First-principles data

Crystal  Symmetry  Method  Remark  Result  experimental value
RbTl2Bi3Te6  P-3m1  r²SCAN+rVV10  -  ΔE_g at 1% in-plane tensile strain -51 meV  -
Li3 N4 Nb1 Si1  No. 82  a learned potential, on a structure that the potential relaxed and DFT didn't  -  equilibrium volume V_0 from ML force field relaxation only (no DFT relaxation) 11.24 Å³/atom; ΔE_f with both energy and relaxation from an ML potential instead of DFT -0.937 eV per atom; ΔE_MLIP vs. competing phases (MLIP-relaxed, not DFT-relaxed) 118 meV atom⁻¹  -
L10 CoPt  No. 123  DFT (PBE)  -  volume 13.5 Å³/atom  volume = 13.34 Å³/atom (diffraction)
O11 Si2 V4  No. 2  r²SCAN+U  the magnetic order is undecided  site magnetic moment (max.) 1.47 Bohr magnetons; μ_0M 0.00 T; energy of the lowest non-ferromagnetic order relative to the ferromagnetic state -1 meV per magnetic atom  -
I3 Tl1 Yb1  No. 148  r2SCAN meta-GGA  -  volume 48.2 Å³/atom  -
BaMnBeP2  P42/mmc  r2SCAN meta-GGA  -  site magnetic moment (max.) 3.49 Bohr magnetons; μ_0M 0.00 T; energy of the lowest non-ferromagnetic order relative to the ferromagnetic state -382 meV per magnetic atom  -
Co3O2(BO3) ludwigite  -  r²SCAN+U  -  volume 9.2 Å³/atom  volume = 9.17 Å³/atom (diffraction)
Bi2 Pb5 Pd1  No. 87  r2SCAN meta-GGA  -  formation energy per atom -0.05 eV per atom  -
As1 Ni1 O6 Ru1  No. 149  r²SCAN+U  -  magnetic moment 0.00 Bohr magnetons per atom  -
NdNi4B  P6/mmm  DFT (PBE)  -  density ρ 8.32 g/cc; E_hull (compound itself excluded from the hull) -25 meV atom⁻¹; DOS at the Fermi level 0.40 per eV per atom  -
Na2 Pt3 Si5  No. 72  r2SCAN meta-GGA  -  magnetic moment 0.00 Bohr magnetons per atom  -
Mg5 Po3 Te2  No. 36  HSE06 hybrid DFT  -  theoretical minimum direct band gap 2.38 eV  -
Fe3 I1 O6 Sr2  No. 42  r2SCAN meta-GGA  -  volume 19.3 Å³/atom  -
Rb2NaCeF6  Fm-3m  r²SCAN+U  -  formation energy per atom -3.53 eV per atom  -
Ruddlesden–Popper Ca3Mn2O7  No. 36  r²SCAN+U  -  site magnetic moment (max.) 2.52 Bohr magnetons; μ_0M 0.00 T; energy of the lowest non-ferromagnetic order relative to the ferromagnetic state -25 meV per magnetic atom  -
SnClF3  P4/nmm  r²SCAN+rVV10  -  elastic shear modulus 23 GPa; Young's modulus 58 GPa  -
Pb1 S2 Sn1  No. 166  HSEsol  -  density ρ 6.57 g/cc; E_hull (compound itself excluded from the hull) 52 meV atom⁻¹  Pb1 S2 Sn1 (teallite, Pnma): density = 6.36 g/cm³ (measured on mineral)
Ag1 F8 Ru1  No. 10  DFT (PBE)  -  density ρ 3.67 g/cc; cohesive energy 3.20 eV per atom  -
K5 Te3  No. 87  HSE06 hybrid DFT  -  theoretical minimum direct band gap 0.93 eV  -
Cs2 F7 Pa1  No. 59  r2SCAN meta-GGA  -  density ρ 4.56 g/cc; E_hull (compound itself excluded from the hull) 28 meV atom⁻¹; cohesive energy 5.13 eV per atom  -
Rh1 Se3 Sm1  No. 62  DFT (PBE)  -  volume 21.5 Å³/atom  -
As1 Co2 O5  No. 15  r²SCAN+U  -  maximum altermagnetic spin splitting 0.32 eV; average altermagnetic spin splitting 0.063 eV; E(lowest non-altermagnetic order) − E(lowest altermagnetic order) 23.5 meV per magnetic atom  -
Cr1 O6 Ru1 Sr2  No. 36  r2SCAN meta-GGA  -  density ρ 5.72 g/cc; E_hull (compound itself excluded from the hull) 26 meV atom⁻¹; cohesive energy 5.44 eV per atom  -
bromine mononitrate (NO3Br)  No. 4  r²SCAN+D4  -  volume 16.5 Å³/atom  -
Ba2ZnP2  Ibam  HSE06 hybrid DFT  -  volume 28.6 Å³/atom  -
Li2RaZnAs2  P3m1  r2SCAN meta-GGA  -  formation energy per atom -0.88 eV per atom  -
SrEuPI  C2/m  r2SCAN meta-GGA  -  site magnetic moment (max.) 6.84 Bohr magnetons; μ_0M 0.61 T; magnitude of the spin polarisation of the Fermi-level density of states 100 %; energy of the lowest non-ferromagnetic order relative to the ferromagnetic state 2 meV per magnetic atom  -
Cu2 Sr1 Te2  No. 164  HSE06 hybrid DFT  -  theoretical minimum direct band gap 1.98 eV  -
aluminum chloride oxide (AlOCl)  No. 87  r2SCAN meta-GGA  -  formation energy per atom -2.55 eV per atom  AlOCl (orthorhombic): formation enthalpy = -2.741 eV/atom (298 K)
Ce3 O10 U2  No. 12  r²SCAN+U  -  magnetic moment 0.27 Bohr magnetons per atom  -
Tl2VI4  Pbam  DFT (PBE)  -  formation energy per atom -0.56 eV per atom  -
Br4 Cs2 I2 Ti1  No. 139  r²SCAN+rVV10  -  formation energy per atom -1.61 eV per atom  -